When cubic TaFe2 (Fd-3m, cubic) is calculated with DFT-PBE, the total magnetic moment per atom is 0.76 Bohr magnetons per atom.

We ran DFT-PBE on trigonal MnZnOTe (P3m1, trigonal) (+2% biaxial strain in the (0001) plane, other dimensions held) and found that its total magnetic moment per atom is 1.25 Bohr magnetons per atom.

We ran DFT-r2SCAN on antiperovskite ZnCNi3 (on the lattice of MgCNi3) and found that its total magnetic moment per atom is 0.06 Bohr magnetons per atom.

When orthorhombic KNiTlF6 (Imma, orthorhombic) is calculated with PBE+U, the total magnetic moment per atom is 0.00 Bohr magnetons per atom.

We ran DFT-r2SCAN on monoclinic K4V2O7 (potassium pyrovanadate) (C2/m, monoclinic) and found that its total magnetic moment per atom is 0.00 Bohr magnetons per atom.

When monoclinic Cr3SnO8 (C2/m, monoclinic) is calculated with DFT (LDA), the total magnetic moment per atom is 0.50 Bohr magnetons per atom.

When monoclinic MnNbSi2 (P2_1, monoclinic) is calculated with DFT-PBE, the total magnetic moment per atom is 0.28 Bohr magnetons per atom.

When orthorhombic YCrB4 (Pbam, orthorhombic) is calculated with DFT-PBE, the total magnetic moment per atom is 0.00 Bohr magnetons per atom.

We ran LDA+U on tetragonal Ba2FeNbO6 (barium iron niobate) (P4/mmm, tetragonal) (-3% biaxial strain in the (001) plane) (remark: not the ground state) and found that its total magnetic moment per atom is 0.49 Bohr magnetons per atom.

When tetragonal VFeN2 (P-4m2, tetragonal) is calculated with DFT (LDA), the total magnetic moment per atom is 0.00 Bohr magnetons per atom.

We ran r²SCAN+D3(BJ) on triclinic H12CuSnN2O6 (P-1, triclinic) (-3% biaxial strain in the (100) plane) and found that its total magnetic moment per atom is 0.05 Bohr magnetons per atom.

We ran PBE+U on trigonal Tl2Co2B2O7 (P-31c, trigonal) and found that its total magnetic moment per atom is 0.00 Bohr magnetons per atom.

We ran DFT-r2SCAN on cubic CaZn3Cr4O12 (Im-3, cubic) and found that its total magnetic moment per atom is 0.40 Bohr magnetons per atom.

When monoclinic NaVS2 (C2/m, monoclinic) (+4.5% biaxial strain in the (001) plane) is calculated with DFT-r2SCAN, the total magnetic moment per atom is 0.00 Bohr magnetons per atom.

We ran AM05+U on monoclinic ordered Cd0.5Zn0.5MnSe2 (Pm, monoclinic) and found that its total magnetic moment per atom is 0.00 Bohr magnetons per atom.

When barium monoferrite (BaFe2S4) (I4/m, tetragonal) (+1.6% biaxial strain in the (001) plane) is calculated with AM05, the total magnetic moment per atom is 0.00 Bohr magnetons per atom.

Experiment gives CoPt (CuAu type, P4/mmm) a saturation moment per atom of 1 μB (0 K, ordered state). We ran DFT-PBEsol on L11 CoPt and found that its total magnetic moment per atom is 1.07 Bohr magnetons per atom.

When tetragonal Li2VSe2 (P-4m2, tetragonal) is calculated with DFT-r2SCAN, the total magnetic moment per atom is 0.60 Bohr magnetons per atom.

When rock-salt MnTe (Fm-3m) (on the lattice of CrTe) is calculated with DFT-PBE, the total magnetic moment per atom is 2.23 Bohr magnetons per atom.

When trigonal Fe3CoPtNi (P3m1, trigonal) (-1.5% biaxial strain in the (0001) plane) is calculated with DFT-r2SCAN, the total magnetic moment per atom is 1.81 Bohr magnetons per atom.

When tetragonal CoAlCu2 (P4mm, tetragonal) (on the lattice of CoNiCu2) is calculated with vdW-DF-C09, the total magnetic moment per atom is 0.12 Bohr magnetons per atom.

When orthorhombic Cr4OTe3Cl4 (Pmm2, orthorhombic) is calculated with DFT-PBE, the total magnetic moment per atom is 1.06 Bohr magnetons per atom.

In experiments on unstrained EuAl2Si2 (P-3m1), the saturation moment per atom is 1.4 μB (single crystal, in a saturating field, 2 K, SQUID magnetisation). We ran DFT-PBE on EuAl2Si2 (P-3m1) (+1.5% uniaxial strain along [0001]) and found that its total magnetic moment per atom is 1.38 Bohr magnetons per atom.

We ran RPBE on tetragonal SrFeCO2 (P4/mmm, tetragonal) (+1.5% uniaxial strain along [001], other dimensions held) and found that its total magnetic moment per atom is 0.35 Bohr magnetons per atom.